Computed values

| crystal | space group | case | expt. | theory | remark | calculated energy gap [eV] |
|---|---|---|---|---|---|---|
| CdGeN2 | I-42d, #122 | - | - | r2SCAN | - | 1.21 |
| MgIn2SnO6 | P-3m1, #164 | - | - | r²SCAN+rVV10 | - | 0.56 |
| ordered HgSe0.5Te0.5 | P3m1, #156 | constrained to the Cd2SeTe lattice | - | HISS+SOC | doubtful: the k-mesh, or the interpolation on it, may be too coarse | 0.33 |
| RbLaO2 | R-3m | - | - | optB88-vdW | - | 3.47 |
| LiLa2AuO2Se2 | P-4m2, #115 | ε_biax = +1.6% in the (001) plane | - | revPBE0 | - | 2.86 |
| Rb2PbZnF6 | Fm-3m, #225 | at a pressure of 7.5 GPa | - | DD-PBE0 | - | 7.27 |
| hexagonal PtSn | - | - | band gap 0 eV (B8_1, a metal, no gap) | SG4 | - | 0.00 |
| ordered Sn0.25Ge1.75C | P3m1, #156 | uniaxial ε_[11-20] = +1%, ε_⊥ = 0 | - | r2SCAN | - | 0.00 |
| LiAgAl2Se4 | I-4 | - | - | WC | - | 1.91 |
| Ca6S5Se | C2/m, #12 | ε_[100] = -3%, uniaxial | - | GW (G0W0@PBEsol) | - | 3.73 |
| K2Ca2BiAs | P4mm, #99 | (001) plane strained biaxially by +1.5%, remaining dimensions unchanged | - | DD-r²SCANH | - | 2.13 |
| V2Ir3Al | P4/mmm, #123 | - | - | HISS | - | 0.00 |
| La3AsPSe | C2/c | - | - | LDA | - | 0.00 |
| BaBiO2Cl | I4mm | - | BaBiO2Cl (Cmcm): band gap 3.71 eV (powder, UV-vis diffuse reflectance) | HSE06 | - | 2.94 |
| epsilon-NiIn | - | - | - | HSEsol | - | 0.00 |
| SrSc2O4 | Fd-3m, #227 | - | - | revM06 | - | 7.29 |